Computed values

| crystal | space group | case | theory | volume per atom [Å^3/atom] | experiment |
|---|---|---|---|---|---|
| Mo | Im-3m | -0.8% biaxial strain in the (110) plane | r2SCAN+D3(BJ) | 15 | unstrained Mo (Im-3m): volume = 15.58 Å³/atom (diffraction) |
| hexagonal Pd2Si | - | - | r2SCAN | 14 | volume = 13.94 Å³/atom (diffraction) |